Computed values

Compound; Symmetry; Case; experimental value; Method; Remark; Result
W₃TaNaO₁₂; #15; -; -; HSE06 hybrid DFT; -; volume 16 Å3/atom
WAg₂Se₄; #121; -; -; r2SCAN meta-GGA; -; "mass density 6.00 g/cc; energy relative to competing phases 44 meV atom⁻¹; cohesive energy (E_coh) 3.69 eV per atom"
InCrO3; P21/c; -; -; r2SCAN+U; -; E_f -2.1 eV per atom
pyrochlore Sc₂Si₂O₇; -; -; -; r2SCAN meta-GGA; -; E_f -3.4 eV per atom
AsO₂; #4; -; AsO2 (Pnma): volume = 13.63 Å³/atom (diffraction); r2SCAN+rVV10; -; volume 14 Å3/atom
spinel Y2CdSe4; Fd-3m; -; -; DD-RSH-CAM with spin-orbit coupling; -; computed smallest vertical gap relative to the band gap E_g, both from DD-RSH-CAM 0.00 eV
ZrSrGeO₅; #15; -; -; r2SCAN meta-GGA; -; "G-modulus 47 GPa; modulus of elasticity in tension 122 GPa"
AlCo₇KAs₂₄; #146; -; -; r2SCAN meta-GGA; -; bulk elastic modulus 111 GPa
Ga₂Sr₇Te₈; #166; -; -; r2SCAN meta-GGA; -; total magnetic moment per atom 0.0 Bohr magnetons per atom
Bi₄Y₅NaK₂Se₂; #166; -; -; r2SCAN+rVV10; -; volume 34 Å3/atom
Rb8Al8O15(O2); P1; -; -; r2SCAN meta-GGA; -; "G-modulus 37 GPa; modulus of elasticity in tension 94 GPa"
PtZn₃₀Te₂₄S₅; #5; -; -; HSEsol; -; total magnetic moment per atom 0.0 Bohr magnetons per atom
double perovskite WCdBa₂O₆; -; -; -; r2SCAN meta-GGA; -; "mass density 7.57 g/cc; energy relative to competing phases -31 meV atom⁻¹; cohesive energy (E_coh) 5.64 eV per atom"
BeBa₃O₄; #167; -; -; G0W0@r2SCAN; -; computed E_g^G₀W₀ 4.75 eV
ordered BeTe₀.₅Se₀.₅; #33; (120) surface; -; r2SCAN+rVV10; -; surface energy σ 0.6 J m⁻²
Ga₃Co; #136; (111) surface; -; RPBE; relaxed again to a volume 8% larger than its try's; H adsorption energy (RPBE) -0.18 eV
TiGeSi; Cmcm; -; -; DFT (PBEsol); -; "G-modulus 97 GPa; modulus of elasticity in tension 233 GPa"
Cd10P2O4S9F4; P1; -; -; r2SCAN+rVV10; -; bulk elastic modulus 52 GPa
CrGaSr₂O₆; #225; -; -; r2SCAN+U; -; E_f -2.5 eV per atom
AgK₅P₂; #194; -; -; r2SCAN meta-GGA; -; E_f -0.4 eV per atom
GaBa₂; #62; (110) surface; -; r2SCAN+rVV10; -; surface energy σ 0.6 J m⁻²
V₂Sr₂BaO₈; #166; -; -; r2SCAN meta-GGA; -; volume 15 Å3/atom
Si₁₅BC₁₆; #8; (001) surface; -; r2SCAN meta-GGA; may be polar; surface energy σ 3.7 J m⁻²
ReTe₃; #204; (301) surface; -; r2SCAN+rVV10; -; surface energy σ 0.6 J m⁻²